DFT results

Al4 Pt1 Si1 (space group R-3m) / PET-OMat-S (machine-learned potential) (remark: without LO-TO splitting) / highest zone-center phonon: 312 cm⁻¹
Al3 As1 N1 P1 (space group Imm2), +1% uniaxial deformation along [010] / DFT-PBEsol (remark: without LO-TO splitting) / highest zone-center phonon: 503 cm⁻¹
BaNiBr6 (space group R-3m) / PET-OMAD-S (machine-learned potential) (remark: without LO-TO splitting) / highest zone-center phonon: 262 cm⁻¹
beta-silicon nitride, +2% uniaxial deformation along [0001] / DFT-r2SCAN (remark: without LO-TO splitting) / highest zone-center phonon: 1051 cm⁻¹; vs measured: unstrained Si3N4 (P63/m): highest zone-centre phonon 1047 cm⁻¹ (Raman)
Pt3 Sc4 (space group R-3m) / SevenNet-l3i5 (machine-learned potential) (remark: without LO-TO splitting) / highest zone-center phonon: 226 cm⁻¹
A15 Cr3Pt (space group Pm-3n), at 4.5 GPa / DFT-PBEsol (remark: without LO-TO splitting) / highest zone-center phonon: 264 cm⁻¹
NaTlCu2Te2 (space group P-3m1) / PET-OMAD-S (machine-learned potential) (remark: without LO-TO splitting) / highest zone-center phonon: 197 cm⁻¹
Ag1 H1 Te1 (space group P21/m), using the NaHTe cell parameters / DFT-r2SCAN (remark: without LO-TO splitting) / highest zone-center phonon: 1907 cm⁻¹
Al1 Ga1 Sr2 (space group R3m) / rVV10 (remark: doubtful: differences from other cells or methods may come from unequal k-meshes, smearings or other settings; without LO-TO splitting) / highest zone-center phonon: 301 cm⁻¹
α-magnesium hydride (space group P42/mnm), P = 1.5 GPa / PET-OMAD-S (machine-learned potential) (remark: without LO-TO splitting) / highest zone-center phonon: 1532 cm⁻¹
rock-salt hafnium carbide, (111)-plane biaxial strain: +1% / DFT-r2SCAN (remark: without LO-TO splitting) / highest zone-center phonon: 410 cm⁻¹
n = 2 Ruddlesden–Popper Sr3Ti2O7 / DFT-PBEsol (remark: without LO-TO splitting) / highest zone-center phonon: 681 cm⁻¹
Au1 In1 Mg2 (space group Cmmm) / PET-OMat-S (machine-learned potential) (remark: without LO-TO splitting) / highest zone-center phonon: 280 cm⁻¹
Ga1 Rb1 Te2 (space group I4/mcm) / PET-OMAD-S (machine-learned potential) (remark: without LO-TO splitting) / highest zone-center phonon: 216 cm⁻¹
L11 PtAg / DFT-HSE06 (remark: without LO-TO splitting) / highest zone-center phonon: 178 cm⁻¹
Ba1 Pb1 S2 (space group Pm), using the BaSnS2 cell parameters / PET-OMAD-S (machine-learned potential) (remark: without LO-TO splitting) / highest zone-center phonon: 251 cm⁻¹